DFT results

formula, symmetry, functional, atomic volume [Å^3/atom], experiment
L12 CoNi3, -, r2SCAN, 10.7, -
MgFe11O18, P1, r2SCAN+U, 10.1, -
Ti7Te12, No. 2, r2SCAN+rVV10, 26.4, -
NiPd8Cu2, No. 12, r2SCAN, 14.1, -
Y3Ga11, No. 71, r2SCAN, 18.9, -
Ba3Sr3Ca, No. 176, r2SCAN, 58.2, -
MnFe3(PO4)4, No. 7, r2SCAN+U, 11.5, -
LaZn, No. 63, r2SCAN, 26.9, LaZn (Pm-3m): volume 26.37 Å³/atom (diffraction)
Sc2Pd2Si, C2/c, r2SCAN, 17.3, -
Cu5Zn7, No. 12, r2SCAN, 12.7, -
LaFe2SiC, No. 63, r2SCAN, 15.1, -
Hf3GeC2, P63/mmc, r2SCAN, 14.7, -